First-principles data

Compound & Symmetry & Theory & Mean atomic volume [Å³/atom] & experiment \\
\hline
Ta3 W2 & I4/mmm & r2SCAN meta-GGA & 17 & - \\
LiPtZn3 & P213 & r2SCAN meta-GGA & 14 & - \\
rhombohedral BiAlO3 & R3c & r2SCAN+rVV10 & 11 & - \\
Ti6Ge5 & Ibam & DFT-LDA & 15 & volume 16.00 Å³/atom (diffraction) \\
O15 Rh5 Sr6 & R32 & r2SCAN meta-GGA & 14 & - \\
Mg2Ge2AsP3 & C2 & r2SCAN meta-GGA & 23 & - \\
Ga4 O8 V1 & C2/m & r2SCAN+U & 11 & - \\
GdFeAl4 & P21/m & r2SCAN meta-GGA & 18 & - \\
Co1 Ge2 Pr1 & Cmcm & r2SCAN+rVV10 & 19 & - \\
C16H15N3 & P-1 & r2SCAN+D4 & 9 & - \\
sodium iodate & Pnma & r2SCAN meta-GGA & 15 & volume 14.94 Å³/atom (diffraction) \\
As1 F1 Sr1 Zn1 & P4/nmm & r2SCAN+rVV10 & 19 & - \\
mazorite (barium orthophosphate) & - & r2SCAN+rVV10 & 14 & volume 14.54 Å³/atom (diffraction) \\
Cu1 Ge1 Se7 Y3 & P63 & r2SCAN meta-GGA & 24 & - \\
Cr1 Ge3 Ti4 & I4/mcm & r2SCAN meta-GGA & 15 & - \\
Ag2 Mn3 O14 P4 & P-1 & r2SCAN+U & 12 & volume 12.12 Å³/atom (diffraction) \\